| formula | space group | case | expt. | method | remark | result |
|---|---|---|---|---|---|---|
| tetragonal GaIn2P3 | I-4m2 | - | - | DFT-PBEsol | - | lowest zone-center optical phonon frequency (negative if imaginary) 61.95 1/cm |
| orthorhombic Br2Ni2OS | Pmm2 | - | - | rev-vdW-DF2 | - | N(E) within ~0.2 eV of E_F 0.478 states/eV per atom; spin polarization P close to the Fermi level 16.47 %; highest spin magnetic moment among all atomic sites 0.372 μB |
| monoclinic Al4Mg3 | C2/m | - | - | DFT (LDA) | - | Fermi-level density of states 0.387 states/eV per atom |
| rhombohedral BiSbSeTe2 | R3m | -0.75% biaxial strain parallel to (0001) | - | PBE+D3(BJ) | - | out-of-plane strain ε_⊥ for the (0001) orientation 0.856 % |
| monoclinic GeNiSiTi | Pm | +1.6% biaxial strain parallel to (001) | - | DFT-PBEsol | - | N(E) within ~0.2 eV of E_F 0.619 states/eV per atom; E_strained − E_unstrained 4.147 meV/atom; average of the two in-plane principal stresses (tension taken as positive) 2.936 GPa |
| orthorhombic GeO8SiSn2 | Cmm2 | -1.5% biaxial strain parallel to (010) | - | DFT-PBEsol | - | calculated band gap E_g 1.65 eV |
| HfVN2 | P-6m2 | on the lattice of HfTaN2 | - | LDA+SOC | - | N(E) within ~0.2 eV of E_F 0.472 states/eV per atom; average Fermi velocity 2.900 10⁵ m/s |
| S6SnTaV | - | two-dimensional crystal | - | DFT-PBEsol | - | net spin moment 0.12 μB/atom |
| alpha-GeSe | Pnma | - | density = 5.6 g/cm³ (orthorhombic, 298 K), a = 10.82, c = 4.403 Å (orthorhombic black-phosphorus-like, Pnma setting, X-ray diffraction, on the paper's own axes) | rev-vdW-DF2 | - | theoretical density 5.372 g/cm³; average distance from each atom to its closest neighbor 2.584 Å; a 11.01 Å; unit-cell parameter b 3.890 Å; c-axis length 4.376 Å; minimum nearest-neighbour distance for Ge 2.584 Å |
| cubic Fe7Pd | Im-3m | - | - | DFT (LDA) | - | E_form 0.12 eV per atom |
| monoclinic CdHgS2 | Cm | - | - | Stillinger-Weber (force field) | - | average volume per atom 25.0 Å³ per atom |
| tetragonal AlLa2O6Sc | P4/mmm | - | - | DFT-PBE | - | theoretical density 6.003 g/cm³; average distance from each atom to its closest neighbor 2.091 Å; a 3.973 Å; c-axis length 7.812 Å; mean distance d_avg of the 6 nearest atoms from the Sc site 2.016 Å |
| tetragonal CaCd2HfSn4 | P4/mmm | - | - | rev-vdW-DF2 | - | elastic tensor component C44 13.29 GPa |
| orthorhombic AlGaO3 | Pmn21 | - | - | MACE-MPA-0 (machine-learned potential) | - | average volume per atom 14.9 Å³ per atom |
| cubic Si | Ia-3 | - | Si (Fd-3m): shear modulus = 63.7 GPa (300 K, sqrt(C44(C11-C12)/2) from single-crystal constants), longitudinal speed of sound = 8430 m/s, or 8.43 km/s; Si (cubic, Fd-3m): Poisson's ratio = 0.28; Si (diamond, Fd-3m): Knoop hardness = 1150 kgf/mm² (300 K); Si (phase not stated): Young's modulus = 170 GPa (polycrystal, 298 K, polysilicon, uncertainty 10 GPa) | PET-OMAD-S (machine-learned potential) | - | VRH shear modulus G 38.79 GPa; E_Hill 101.0 GPa; total-energy difference E − E_C2/m 39.37 meV/atom; ν (Hill average) 0.302; empirical-model Hv 5.857 GPa; v_L (polycrystal) 7.253 km/s |
| MoZrTaSe6 | - | sheet | - | DFT-PBEsol | doubtful | work function 5.03 eV |